Computed values

Hf$_4$Nb$_2$C$_3$N$_3$ (#10); PBEsol+DMFT; maximum PM-phase persistent d-shell moment 0.093 μ_B; largest instantaneous d-shell magnetic moment 1.649 μ_B
Ba$_2$CuO$_3$ (#71), (1 0 0)-oriented surface, 9.4 Å slab; DFT (LDA); DOS near E$_F$ (about ±0.2 eV) 0.272 states/eV per atom
Ga6PSb2As3 (P1); PET-OMat-S (machine-learned potential); Ga$_6$PAs$_5$–Ga$_6$PSb$_5$ mixing energy (C2 endmembers as reference) 13.33 meV atom⁻¹
CuBC$_4$N$_4$ (#215), arsenic atom occupying a boron lattice site, 1/4 substitution; DFT (r2SCAN); substitutional energy 4.22 eV
PtPd$_3$ (#187); DFT-PBEsol; DOS near E$_F$ (about ±0.2 eV) 2.013 states/eV per atom; Fermi velocity averaged over the Fermi surface 2.606 10⁵ m/s
NbSiSb (P4/nmm); DFT-PBEsol; formation enthalpy -0.52 eV/atom
HfNb2WC3 (R3m), Mo substituting for Nb (3-fold site), 1 in 14; MS0; DOS near E$_F$ (about ±0.4 eV) 0.320 states/eV per atom
In$_5$AlP$_2$As$_4$ (#156), titanium atom occupying an indium lattice site (site 2 of 5), x_Ti = 5%; PBEsol+DMFT; maximum PM-phase persistent d-shell moment 0.867 μ_B; largest instantaneous d-shell magnetic moment 1.649 μ_B
SrAgBi (#186), (11$\bar{2}$0)-oriented surface, 7.3 Å slab; HISS (remark: doubtful: it includes the strain energy of another functional's geometry); surface formation energy 0.64 J/m^2
Mg2InPN4 (Pmn21), Ge substituting for In, 1 in 8; DFT-PBEsol; substitutional energy 1.00 eV
V$_4$Ru$_4$Ni$_5$ (#87); hybrid DFT (HSE06); computed band gap 0.00 eV
WAlO4 (C2/m), (110) surface, 14.5 Å film; hybrid DFT (HSE06); CBM depth below vacuum 4.12 eV
CaNiGa6 (P4/mmm); DFT (r2SCAN); DOS near E$_F$ (about ±0.4 eV) 0.257 states/eV per atom
RbCl$_2$ (#139), neutral interstitial rubidium, cell size N$_{atoms}$ = 30; hybrid DFT (HSE06) (remark: doubtful: the run may have ended in a false, metastable or unconverged electronic or spin state); computed max. energy gap near E$_F$ 2.257 eV; computed ε(lowest unoccupied) − ε(highest occupied) 0.000 eV; maximum spin magnetic moment on a single atom 0.128 μ_B
Ba$_3$Sr$_3$SnGeO$_2$ (#166); LAK; formation enthalpy -1.51 eV/atom
HfTa$_5$Mn$_6$ (#65), (0 1 0)-oriented surface, 6.5 Å slab; PBEsol+DMFT; maximum PM-phase persistent d-shell moment 1.015 μ_B; largest instantaneous d-shell magnetic moment 2.213 μ_B; QP mass enhancement 1.808
La$_2$PoH$_4$ (#166), neutral lanthanum vacancy, vs. pure elements, 49 atoms/cell; hybrid DFT (HSE06) (remark: doubtful: it includes the strain energy of another functional's geometry); ΔE$_f$ 7.73 eV
VFeCoGa (#216); PBEsol+DMFT; maximum PM-phase persistent d-shell moment 0.590 μ_B; largest instantaneous d-shell magnetic moment 1.798 μ_B
PtPdGe$_4$ (#166), silver atom occupying a platinum lattice site, 1/4 substitution; PET-MAD-S 1.6 (machine-learned potential); substitutional energy 2.25 eV
Cs2Ru4AsP3 (Amm2); DFT (r2SCAN); ρ$_{calc}$ 5.953 g/cc; average nearest-neighbour interatomic distance 2.581 Å; cell length a 5.738 Å; b-axis lattice constant 5.736 Å; c-axis length 14.20 Å; mean nearest-neighbour (NN) distance of arsenic for a coordination number of 4 2.423 Å
tolbachite (CuCl$_2$) (#12), freestanding sheet, 3 layers thick; rev-vdW-DF2; cleaving energy 0.22 J/m^2
In$_6$Se$_3$S$_5$ (#160), aluminum atom occupying an indium lattice site (next to 4 S), 1/12 substitution; DFT-PBEsol; substitutional energy -0.79 eV
BaCd, (110) slab, thickness ~9 Å, Sr replacing the outermost Ba atoms; DFT-PBEsol; average nearest-neighbour interatomic distance 3.468 Å; height difference Δz between the highest and lowest atoms 5.586 Å; distance from a substituted site to the nearest host atom in the film 3.479 Å
Rh$_2$Pd (#164), zinc atom occupying a palladium lattice site, 1/9 substitution; DFT (LDA) (remark: doubtful: it includes the strain energy of another functional's geometry); substitutional energy -1.08 eV
Na$_3$MoO$_3$F$_3$ (#146); DFT-PBEsol; mean atomic volume 13.3 Å^3/atom [measured: volume = 13.31 Å³/atom (diffraction)]
NiCu (#12), (0 0 1)-oriented surface, 12.7 Å slab; vdW-DF-cx; net magnetization 0.12 μB/atom
BaMg$_2$Si$_2$ (#139); hybrid DFT (HSE06); DOS near E$_F$ (about ±0.4 eV) 0.179 states/eV per atom
Cd$_5$S$_2$Se$_3$ (#119), (1 0 0)-oriented surface, 8.5 Å slab; r²SCAN+D3(BJ); CBM depth below vacuum 4.18 eV
MoSTe, antimony atom occupying a molybdenum lattice site (8-fold site) in a sheet, 1/12 substitution; DFT (r2SCAN); net spin magnetization integrated over the cell 1 μ_B; maximum spin magnetic moment on a single atom 0.251 μ_B
Fe$_2$Co$_2$Ge (#166), (0001)-oriented surface, 12.4 Å slab; DFT (r2SCAN); work function φ 4.03 eV
wurtzite CdTe (P63mc), (10-10) surface, 4.0 Å film; PBE0@PBE; computed band gap 3.16 eV [measured: CdTe (P63mc): band gap = 1.47 eV (film, UV-Vis absorption)]
MoF$_5$ (#15); r²SCAN+rVV10; cell length a 9.392 Å; b-axis lattice constant 4.882 Å; c-axis length 7.521 Å